First-principles data

Crystal	Symmetry	Case	measured	Method	Remark	Result
SSeTi	-	ultrathin sheet, uniaxial strain of +2.4% in the sheet plane, transverse to the shortest primitive vector	-	LDA+SOC	-	vacuum work function 5.72 eV
yttrium orthoaluminate	#167	initialized in the R-3c phase	YAlO3 (P63/mmc): volume 12.34 Å³/atom (diffraction)	DFT-PBEsol	-	V/N 10.1 Å³ per atom
ordered Ta0.5Nb0.5N	#25	-	-	DFT-PBEsol	-	E_f -1.37 eV atom⁻¹
TaNb3Se8	P2/m	on the lattice of TaNb3S8	-	DFT-PBE	doubtful: the average over energy may be far from the value at the Fermi level itself, and can even change the other way	density of states within about 0.4 eV of the Fermi energy 0.501 states/eV per atom
InN6Sc5	#12	(001) plane strained biaxially by +2%	-	DFT-PBEsol	doubtful: the k-points may have missed a band edge, or a crossing of bands	effective mass of electrons 0.39 m_0
CrFeSi2	#4	+1.5% strain applied along the [100] axis	-	DFT-PBE	-	magnetic moment 0.33 μB per atom
GaO6Sc3	#148	-	-	MACE-MPA-0 (machine-learned potential)	-	ΔE vs. R3 order -1.301 meV/atom
BePb2Sn2Te5	#99	-	-	DFT-r2SCAN	-	V/N 30.3 Å³ per atom
tantalum diselenide	-	ultrathin sheet, uniaxially strained by +1.5% along a shortest lattice vector, transverse dimensions unchanged	-	DFT-r2SCAN	-	density of states within about 0.2 eV of the Fermi energy 0.777 states/eV per atom; strain energy per atom 2.547 meV/atom; uniaxial stress (tension positive) 1.529 N/m
HgPbSSe	#123	-	-	DFT-PBEsol	-	V/N 24.2 Å³ per atom
ordered Hf0.5Zr0.5S2	#125	-	-	DFT-PBEsol	-	volumetric mass density 5.543 g/cm³; average nearest-neighbor distance ⟨dNN⟩ 2.493 Å; cell length a 6.244 Å; cell length c 6.117 Å; mean distance d_avg of the 10 nearest atoms from the S site 2.970 Å
PdPtSe2	#164	-	-	DFT-PBEsol	-	computed band gap 0.00 eV
Ta3W3N4	P4mm	+2.25% uniaxial strain along [001]	-	optB88-vdW	doubtful	strain energy per atom 7.308 meV/atom
ordered Sc0.5In0.25Al0.25N	#65	+2% strain applied along the [100] axis	-	HSEsol	-	computed minimum direct energy gap 1.925 eV
HfOSe	-	ultrathin sheet	-	CHGNet 0.3.0+D3(BJ) (machine-learned potential)	-	lowest zone-center optical phonon frequency (negative if imaginary) 134.0 cm^-1
ordered Cd0.2Zn0.8S	#119	-	-	DFT-PBE	-	V/N 21.3 Å³ per atom
CaFeMnP2	#119	-	-	DFT-PBEsol	-	V/N 14.1 Å³ per atom
IrNiSi	F-43m	-	-	DFT-PBE	without LO-TO splitting	highest-frequency Γ mode without LO–TO splitting 256 cm^-1
W3HfS8	P-6m2	-2% biaxial strain in the (0001) plane	-	PBE+D3(BJ)	-	V/N 17.6 Å³ per atom
Bi2CoO6Sn	#146	-	-	DFT-PBEsol	-	V/N 13.1 Å³ per atom
LaRhGe3	I4mm	-1.2% biaxial strain in the (110) plane	unstrained LaRhGe3 (I4mm): a = 4.423 Å (single crystal, 300 K, single-crystal X-ray diffraction)	DFT-r2SCAN	-	cell length a 4.435 Å; cell length c 9.958 Å; volumetric mass density 7.796 g/cm³; average nearest-neighbor distance ⟨dNN⟩ 2.576 Å; minimum first-shell coordination distance d_min of Ge 2.396 Å; largest Ge–ligand distance in the first coordination shell 2.713 Å
ordered Mg0.625Zn0.375S0.875Se0.125	#156	-	-	PET-OMat-S (machine-learned potential)	-	V/N 22.4 Å³ per atom
In2LaN3	#164	ordered P-3m1 structure with 17% unlike-atom pairs	-	r²SCAN+SOC	-	V/N 14.5 Å³ per atom
MnCo3Ni	R3m	at 2 GPa	-	AM05	-	density of states within about 0.2 eV of the Fermi energy 1.375 states/eV per atom; spin polarization near EF -19.43 %; maximum atom-resolved spin moment 1.516 μ_B
InAlN2	R3m	-0.8% uniaxial strain along [0001]	Al0.5In0.5N (alloy, wurtzite, P63mc): optical gap 2.56 eV (film, sputtered on sapphire, degenerate n-type 10^20-10^21 cm-3, Burstein-Moss shifted)	PBE+D3	-	computed minimum direct energy gap 0.589 eV
hafnium ditelluride	#164	-	-	PBE+D3(BJ)	-	V/N 28.6 Å³ per atom
HfZrV2S8	P2/m	spins ferromagnetic	-	LDA (VWN)	-	density of states within about 0.4 eV of the Fermi energy 0.555 states/eV per atom; spin polarization near EF 40.30 %; maximum atom-resolved spin moment 0.769 μ_B
AuCl4In	#12	-	-	PBE+D3(BJ)	-	E_f -0.74 eV atom⁻¹
C2HfNb	#166	using the TaNbC2 cell parameters	-	DFT-r2SCAN	-	density of states within about 0.2 eV of the Fermi energy 0.241 states/eV per atom
BiSb3Se2Te4	-	ultrathin sheet, uniaxial strain of +1.6% in the sheet plane, transverse to the shortest primitive vector	-	DFT-HSE06	-	ionization potential 5.27 eV
epsilon-iron	-	-1.5% strain applied along the [11-20] axis	-	EAM (force field)	without LO-TO splitting	highest-frequency Γ mode without LO–TO splitting 261 cm^-1
A15 Nb3Si	Pm-3n	-	Nb3Si (Pm-3m): volume 18.79 Å³/atom (diffraction)	DFT-PBEsol	-	V/N 16.2 Å³ per atom